Compound & Space group & experimental value & Functional & Remark & Bulk modulus B [GPa] \\
\hline
Y₂ZrScP₂ & No. 71 & - & PBEsol & - & 99 \\
Zn₄Te₃Se & No. 8 & - & HSE06 & - & 32 \\
RuC₂ & No. 71 & - & PBEsol & - & 297 \\
GaAl5P5Sb & P3m1 & - & PET-OMat-S (machine-learned potential) & - & 72 \\
AgTl₃P₂Se₂ & No. 115 & - & PBEsol & - & 52 \\
Ga₄PAs₂Sb & No. 160 & - & PBEsol & - & 66 \\
NbRuMo2 & P4/mmm & - & HSE06 & - & 271 \\
Mo₃S₃Se₂Te & No. 156 & - & rVV10 & - & 52 \\
Sb₂Te₂Se & No. 11 & Sb2Te2Se (R-3m): bulk modulus = 44 GPa (powder, high-pressure X-ray diffraction) & PBEsol & - & 35 \\
CsLiPtF₆ & No. 149 & - & PET-OMAD-S (machine-learned potential) & - & 24 \\
NbW₃CN₃ & No. 156 & - & PET-OMat-S (machine-learned potential) & - & 344 \\
PtAg5 & Cmmm & - & r2SCAN & - & 123 \\
VPSe & No. 71 & - & SevenNet-0 (machine-learned potential) & - & 114 \\
MgAg₂Sn & No. 123 & - & PBEsol & - & 80 \\
B₆AlP₅As₂ & No. 160 & - & PET-OMat-S (machine-learned potential) & - & 126 \\
V₃PtN & No. 221 & - & r2SCAN & - & 268 \\
MgPt₆Cu & No. 225 & - & LDA & - & 252 \\
In₂Al₂P₃Sb & No. 8 & - & SevenNet-l3i5 (machine-learned potential) & - & 58 \\
CuAu-ordered copper indium sulfide & - & CuInS2 (chalcopyrite, I-42d): bulk modulus = 71.1 GPa & PBEsol & - & 77 \\
Ni4Ga3Ge & P4/mmm & - & r2SCAN & - & 169 \\
Cs₂BiF₆ & No. 164 & - & SevenNet-0 (machine-learned potential) & - & 16 \\
AuAg₂Zn & No. 123 & - & HISS & - & 107 \\
Mg₃HgS₄ & No. 65 & - & PET-OMat-S (machine-learned potential) & doubtful: the cell is unstable against strain in DFT & 73 \\
EuFeCoP2 & I-4m2 & - & MACE-MPA-0 (machine-learned potential) & - & 93 \\
TaVNb₂W₂C₆ & No. 38 & - & PBEsol & - & 347 \\
Na₂Al₂PoTe₃ & No. 42 & - & PET-MAD-S 1.6 (machine-learned potential) & - & 25 \\
Zr₂Ag₃ & No. 129 & - & PBEsol & - & 127 \\
magnesium germanium nitride (MgGeN₂) & No. 166 & - & PET-OMat-S+D3(BJ) (machine-learned potential) & - & 180 \\
InGaPAs & No. 25 & - & PET-OMAD-S (machine-learned potential) & - & 64 \\
V₂Co₃Ni & No. 65 & - & PET-OMat-S (machine-learned potential) & - & 218 \\
Y₂Co₃Ge & No. 166 & - & PBEsol & - & 138 \\
zinc tantalate (ZnTa₂O₆) & No. 12 & - & MACE-MPA-0 (machine-learned potential) & - & 107 \\